{"formula": "cubic Cs3CoI5", "sg": "Fm-3m, No. 225", "xc": "GGA-PBE", "mean atomic volume [Å^3/atom]": 59.8, "observed": "Cs3CoI5 (Pnma): volume = 47.30 Å³/atom (diffraction)"}
{"formula": "tetragonal ZrTi4Be2N2", "sg": "I4/mmm, No. 139", "xc": "r²SCAN", "mean atomic volume [Å^3/atom]": 12.5}
{"formula": "RaSrHf2O6", "sg": "Imm2", "xc": "r²SCAN", "mean atomic volume [Å^3/atom]": 14.4}
{"formula": "La4B7C9", "sg": "Pmm2", "xc": "GGA-PBE", "mean atomic volume [Å^3/atom]": 11.5}
{"formula": "Cd3V2O8", "sg": "C2/m", "xc": "r²SCAN", "mean atomic volume [Å^3/atom]": 13.2}
{"formula": "hexagonal Sr2Rh9B6", "sg": "P6/mmm, No. 191", "xc": "r²SCAN", "mean atomic volume [Å^3/atom]": 13.8}
{"formula": "rhombohedral HgTiO3 (mercury titanate)", "sg": "R-3c, No. 167", "xc": "DFT-LDA", "mean atomic volume [Å^3/atom]": 11.0}
{"formula": "monoclinic Fr2MnTeO6", "sg": "C2/m, No. 12", "xc": "r2SCAN+U", "mean atomic volume [Å^3/atom]": 18.0}
{"formula": "spinel Fe2GaO4", "xc": "r²SCAN", "mean atomic volume [Å^3/atom]": 10.5}
{"formula": "hexagonal Na2CdSn", "sg": "P6_3/mmc, No. 194", "xc": "GGA-PBE", "mean atomic volume [Å^3/atom]": 28.3, "observed": "volume = 27.25 Å³/atom (diffraction)"}
{"formula": "BeBrF", "sg": "C2221", "xc": "r2SCAN+rVV10", "mean atomic volume [Å^3/atom]": 17.3}
{"formula": "monoclinic TlCr5Te8", "sg": "C2/m, No. 12", "xc": "r2SCAN+rVV10", "mean atomic volume [Å^3/atom]": 26.5}